Task: estimate the DFT-PBE result for CuSc₃S₃Se₂ (space group P-62m).
Answer: static dielectric constant ε0 11

Q: What does DFT-PBE give for BaCaPb2Ti4O12 (space group Amm2)?
A: The static dielectric constant ε0 is 29.

Task: estimate the DFT-PBEsol result for Al₄InP₃As₂ (space group Imm2) (remark: doubtful).
Answer: static dielectric constant ε0 12

Task: estimate the DFT-PBEsol result for YNaSeS (space group Cm).
Answer: static dielectric constant ε0 14

Task: estimate the DFT-PBEsol result for LiNaH₂ (space group P4/mmm) (remark: doubtful).
Answer: static dielectric constant ε0 89

Task: estimate the DFT-PBE result for NaBiF4 (space group R-3m).
Answer: static dielectric constant ε0 20

When MoS2 (2H, P63/mmc) is measured, the static permittivity is 15.4 (in the basal plane, infrared reflectivity).
Q: What does PBE+D3(BJ) give for 3R-MoS₂ (space group R3m) (remark: doubtful)?
A: The static dielectric constant ε0 is 13.

Q: What does PBE+D3(BJ) give for alpha-BeBr₂?
A: The static dielectric constant ε0 is 4.

Task: estimate the DFT-PBEsol result for Zn4SnSiO8 (space group F-43m).
Answer: static dielectric constant ε0 15

When KI (Fm-3m) is measured, the static permittivity is 4.94 (NaCl structure).
Q: What does DFT-PBEsol give for KI (space group Fm-3m)?
A: The static dielectric constant ε0 is 5.

Q: What does DFT-PBE give for Al₃Ga₂P₃As₂ (space group Imm2)?
A: The static dielectric constant ε0 is 12.

When BaZrO3 (Pm-3m) is measured, the static permittivity is 36 (cubic perovskite, ceramic, 300 K, dielectric spectroscopy).
Task: estimate the DFT-PBE result for cubic BaZrO3 (space group Pm-3m).
Answer: static dielectric constant ε0 76

Task: estimate the DFT-r2SCAN result for GeSi₅N₈ (space group Pm).
Answer: static dielectric constant ε0 8

Q: What does DFT-PBEsol give for GaAlAg₂Te₄ (space group I-4) (remark: doubtful)?
A: The static dielectric constant ε0 is 13.

Task: estimate the DFT-PBEsol result for TiSi₃O₈ (space group Immm).
Answer: static dielectric constant ε0 27

When RbCl (Fm-3m) is measured, the static permittivity is 5 (at 2 MHz).
Q: What does DFT-PBEsol give for rock-salt RbCl?
A: The static dielectric constant ε0 is 5.

Q: What does DFT-PBEsol give for ZnMgF₄ (space group I4₁md)?
A: The static dielectric constant ε0 is 7.

Task: estimate the DFT-PBEsol result for GaYO₃ (space group R32).
Answer: static dielectric constant ε0 19

Q: What does DFT-PBEsol give for Zn2SnSiN4 (space group Pc)?
A: The static dielectric constant ε0 is 11.

Q: What does DFT-PBE give for TiZr₂SiO₈ (space group I-4m2)?
A: The static dielectric constant ε0 is 19.

In the lab, MgSiO3 (enstatite, Pbca) shows a static permittivity of 8.23 (natural mineral).
Task: estimate the DFT-PBE result for akimotoite (MgSiO3) (space group R-3).
Answer: static dielectric constant ε0 10

Task: estimate the DFT-r2SCAN result for InGaAl2P3As (space group Cm).
Answer: static dielectric constant ε0 11

Q: What does DFT-PBEsol give for YLaCl₆ (space group P-6)?
A: The static dielectric constant ε0 is 9.

When CuI (F-43m) is measured, the static permittivity is 6.5.
Q: What does DFT-PBEsol give for γ-CuI (remark: doubtful)?
A: The static dielectric constant ε0 is 8.